First-principles data

Crystal	Space group	Case	Functional	Remark	Result	measured
Mn₂PBr	Cm	-	GGA-PBE	-	net magnetic moment μ 0.00 μ_B/atom	-
CdGa₂O₄	I4̄	-	GGA-PBEsol	-	electron effective mass 0.26 m_0	-
MgCuSn₂H₆	Amm2	-	MACE-MPA-0 (machine-learned potential)	-	formation enthalpy 0.18 eV/atom	-
NaMgAs	P4/nmm	-2.25% biaxial strain in (001), no Poisson relaxation	r2SCAN+rVV10	-	calculated lowest direct band-gap energy E_dir 1.868 eV	-
Y₅Si₃B	P6₃/mcm	-	r²SCAN	-	formation enthalpy -0.64 eV/atom	-
L12 MnPd3	Pm-3m	-	GGA-PBEsol	-	D(E) averaged from about 0.2 eV below to about 0.2 eV above EF 0.968 states/eV per atom; average Fermi velocity 3.352 10⁵ m/s; electron spin polarization in an energy window around EF -6.01 %; highest spin magnetic moment among all atomic sites 3.852 Bohr magnetons	MnPd3 (phase not stated): ordered moment = 4 μB (for Mn, neutron diffraction)
beta-CrPO₄	Cmcm	-	GGA-PBEsol	not the ground state	mean atomic volume 10.2 Å3/atom	CrPO4 (Imma): volume = 11.74 Å³/atom (diffraction)
Nb₂S₃Se	P3m1	biaxially strained by -2% in the (0001) plane	PBE+D3(BJ)	-	D(E) averaged from about 0.2 eV below to about 0.2 eV above EF 0.857 states/eV per atom; E_strain 11.67 meV per atom; half-trace of the in-plane stress tensor (compression negative) -4.836 GPa	-